YRh5 (space group P6/mmm) by PBE -> volume 17.0 A^3/atom [experiment: volume = 16.38 Å³/atom (diffraction)]
UCs2PoO6 (space group Fm-3m, #225) by r2SCAN -> volume 17.0 A^3/atom
Be3Ba2O5 (space group P-421m, #113) by r2SCAN -> volume 14.7 A^3/atom
CuFe2O4 (space group R3m) by r2SCAN -> volume 10.4 A^3/atom
orthorhombic NaClO4 (space group Cmcm) by vdW-DF-cx -> volume 13.9 A^3/atom [experiment: volume = 13.58 Å³/atom (diffraction)]
FeUSi2 (space group Pbcm, #57) by r2SCAN -> volume 16.1 A^3/atom
T′-La2CuO4 (space group I4/mmm) by r²SCAN+rVV10 -> volume 14.2 A^3/atom [experiment: La2CuO4 (Cmce): volume = 13.58 Å³/atom (diffraction)]
MnCoSr2O6 (space group Fm-3m, #225) by r²SCAN+U -> volume 11.4 A^3/atom
Fe2Tl3Cl9 (space group P63/mmc, #194) by r²SCAN+U+rVV10 -> volume 25.1 A^3/atom
CrSr4Se5 (space group P21/m, #11) by r²SCAN+rVV10 -> volume 28.9 A^3/atom
Na2Fe(SO4)2 (space group C2/c) by r2SCAN -> volume 12.0 A^3/atom
BaGe3 (space group P63/mmc, #194) by r2SCAN -> volume 26.1 A^3/atom
Ta6C5 (space group C2/m) by PBE -> volume 12.1 A^3/atom
Ag3K2CsP2 (space group R-3m, #166) by r²SCAN+rVV10 -> volume 26.9 A^3/atom
PdNiS2 (space group P42/m, #84) by PBE -> volume 16.2 A^3/atom
Sn2Cs3HO3 (space group P-3m1, #164) by vdW-DF3-opt2 -> volume 28.3 A^3/atom
CuNaS (space group Pnma, #62) by HSEsol -> volume 20.2 A^3/atom
Fe2Sr7O10 (space group I4/mmm, #139) by r²SCAN+U -> volume 15.5 A^3/atom
europium trihydroxide (Eu(OH)3) (space group P63/m, #176) by r2SCAN -> volume 9.1 A^3/atom
ScMnH4 (space group P4/mmm) by r2SCAN -> volume 8.2 A^3/atom
RbKO (space group F-43m) by r2SCAN -> volume 23.6 A^3/atom
Ni5Ca2O8 (space group Immm, #71) by PBE+U -> volume 11.0 A^3/atom
lithium metaborate (LiBO2) (space group P212121, #19) by r2SCAN -> volume 7.2 A^3/atom [experiment: LiBO2 (P21/c): volume = 9.26 Å³/atom (diffraction)]
K2Pb2S3 (space group I213) by r²SCAN+rVV10 -> volume 29.8 A^3/atom